Calculated properties

Measurements on Si3N4 (P63/m) find a formation enthalpy of -828 kJ/mol, or -1.226 eV/atom (powder, 298.15 K, fluorine combustion calorimetry). At the LDA level, β-trisilicon tetranitride shows an E$_{form}$ of -1.63 eV atom⁻¹.
According to HSE06@PBE, W2MoS5Se [Cm] has a calculated band-gap energy of 1.33 eV.
At the PBEsol level, Ba$_{4}$TiNbSn$_{2}$O$_{12}$ [I4/mmm] shows a DOS near E$_{F}$ (about ±0.4 eV) of 0.122 states/eV per atom and an E$_{mix}$ (ref. Ba$_{2}$TiSnO$_{6}$ and Ba$_{2}$NbSnO$_{6}$, both P4/mmm) of -13.63 meV per atom.
At the PBE level, an Ag-for-Zn substitution (AgZn) in CuZn$_{2}$GaS$_{4}$ [I$\bar{4}$2m] (on 1 of 8 sublattice sites) (remark: doubtful: it includes the strain energy of another functional's geometry) shows a substitution energy of 1.85 eV.
According to PBE, InSn$_{3}$ [I4/mmm] has a density of 7.016 g/cm³, a mean nearest-neighbour distance of 3.351 Å, a length of lattice vector a of 4.995 Å, a unit-cell parameter c of 8.934 Å, an average bond length from In to its 12 closest atoms of 3.411 Å and an average bond length from Sn to its 12 closest atoms of 3.411 Å.
At the optB88-vdW level, a neutral Ga-on-Si antisite (GaSi) in ordered LiGaSi$_{0.5}$Ge$_{0.5}$ [P$\bar{4}$m2] (supercell size: 24 atoms, reference: pure elements) (remark: doubtful: it includes the strain energy of another functional's geometry) shows a ΔE$_{f}$ of -0.30 eV.
At the PBEsol level, a neutral Fe vacancy (site 3 of 3) in Ba3TiFe2O9 [P-3m1] (30-atom cell) shows a net spin magnetization integrated over the cell of 8 Bohr magnetons and a highest spin magnetic moment among all atomic sites of 2.084 Bohr magnetons.
According to LDA, a P-for-Te substitution (PTe) (site 3 of 3) in a sheet of ordered Sb$_{2}$Se$_{1.5}$Te$_{1.5}$ (on 1 of 6 sublattice sites) (remark: doubtful) has an electron work function of 5.30 eV.